DFT results

TaPO5 (C2/c); PBEsol; volume per atom: 12.9 Å³/atom [measured: TaPO5 (P21/c): volume 14.08 Å³/atom (diffraction)]
NbWO5 (I4mm, no. 107); LDA; density of states N(E) averaged over approximately E_F ± 0.2 eV: 0.274 states/eV per atom
Ni2AsSb (P-6m2), at 8 GPa; SCAN; volume per atom: 14.6 Å³/atom
Cu2InGaO4 (P-3m1, no. 164), +1.5% uniaxial deformation along [0001]; MACE-MPA-0+D3(BJ) (machine-learned potential) (remark: without LO-TO splitting); maximum zone-center phonon frequency (no LO-TO splitting): 653 cm^-1
CeOSe (F-43m, no. 216), using the CeOS cell parameters; LDA; average distance from each atom to its closest neighbor: 2.586 Å; mean Se-site bond distance (CN = 4): 2.586 Å
WTaSe4 (P-6m2); LDA; density of states N(E) averaged over approximately E_F ± 0.2 eV: 0.434 states/eV per atom
Ge2SnMgO4 (P4mm, no. 99); HSE06@PBE; calculated band gap E_g: 2.10 eV
CdZn7S6Te2 (P3m1, no. 156), (11-20) in-plane biaxial strain of +1.5%, no out-of-plane cell relaxation; PBEsol; total energy per atom referenced to zero strain: 4.163 meV per atom; ⟨σ_∥⟩ (tension positive): 2.155 GPa
Ba2LuMn3O7 (Pmmm, no. 47); PBE+U; magnetic moment: 1.04 μB per atom
Al4GaP4Sb (Cm, no. 8); PBE; volume per atom: 22.5 Å³/atom
ZrNBr, two-dimensional crystal, using the ZrNCl cell parameters; PBEsol; CBM depth below vacuum: 4.57 eV
Ta3S2 (Aem2, no. 39), -1.5% isotropic strain within the (100) plane; PBE; total energy per atom referenced to zero strain: 6.692 meV per atom; ⟨σ_∥⟩ (tension positive): -4.010 GPa